- LaInZnTeSe2 (Pm): DFT (PBEsol) volume 30.3 Å^3/atom
- Ga2TeSe (P-3m1), at 2 GPa: rev-vdW-DF2 volume 26.2 Å^3/atom
- monoclinic Cs2Rb2Au2PAs (Pm): DFT (PBEsol) volume 32.9 Å^3/atom
- trigonal SrPbV2O8 (P-3): DFT (PBEsol) volume 16.0 Å^3/atom
- orthorhombic CrCo (Pnma), at 5 GPa: PET-MAD-S 1.6 (machine-learned potential) volume 10.3 Å^3/atom
- tetragonal RuMoS4Cl (P4/nmm): vdW-DF2 volume 25.5 Å^3/atom
- tetragonal Ti2Co5NiAl4 (I4/mmm): r2SCAN+rVV10 volume 11.8 Å^3/atom
- rhombohedral lead metastannate (R-3): DFT (r2SCAN) volume 17.2 Å^3/atom; vs experiment: PbSnO3 (Fd-3m): volume = 15.39 Å³/atom (diffraction)
- CsCl-type PtAl: AM05+SOC volume 14.3 Å^3/atom
- tetragonal VCoGe2 (P4/nmm): DFT-LDA volume 13.0 Å^3/atom
- trigonal RhAgNiAl5 (P3m1): PET-OMat-S (machine-learned potential) volume 15.5 Å^3/atom
- monoclinic In2Se5 (Cc), -1% uniaxial strain along [100]: rev-vdW-DF2 volume 27.5 Å^3/atom
- hexagonal W3GaC2 (P63/mmc), at 12 GPa: OFR2 volume 11.8 Å^3/atom
- cubic metallic silver (Im-3m), at 2 GPa: DFT (r2SCAN) volume 17.1 Å^3/atom; vs experiment: Ag (Fm-3m) at ambient pressure: volume = 17.06 Å³/atom (diffraction)
- cubic nickel orthogermanate (Fd-3m): vdW-DF2 volume 10.9 Å^3/atom
- monoclinic C4H10F4GeS2 (P21/c), at 6 GPa: SevenNet-0+D3(BJ) (machine-learned potential) volume 7.8 Å^3/atom; vs experiment: C4H10F4GeS2 (P21/c) at ambient pressure: volume = 10.28 Å³/atom (120 K, diffraction)
- tetragonal VAu3 (I4/mmm): DFT (r2SCAN) (remark: not the ground state) volume 16.9 Å^3/atom
- trigonal TiVCSi (P-3m1), -2.4% uniaxial strain along [0001]: hybrid DFT (HSE06) volume 11.7 Å^3/atom
- TiRhPdGa (F-43m): PET-OMat-S (machine-learned potential) volume 14.9 Å^3/atom
- orthorhombic Ca2LaPt2PdGa3 (Amm2), at 9 GPa: SG4 volume 18.3 Å^3/atom
- monoclinic C10H9BrClNO2 (P21), at 8 GPa: PET-OMAD-S+D3(BJ) (machine-learned potential) volume 8.1 Å^3/atom; vs experiment: C10H9BrClNO2 (P21) at ambient pressure: volume = 10.69 Å³/atom (110 K, diffraction)
- hexagonal Ti2WRuN4 (P-6m2): DFT (r2SCAN) volume 9.9 Å^3/atom
- monoclinic Na2BaSrB2O6 (Cm), -1% biaxial strain in the (100) plane: hybrid DFT (HSE06) volume 12.8 Å^3/atom
- cubic Pt7Al (Fm-3m): DFT (r2SCAN) volume 15.1 Å^3/atom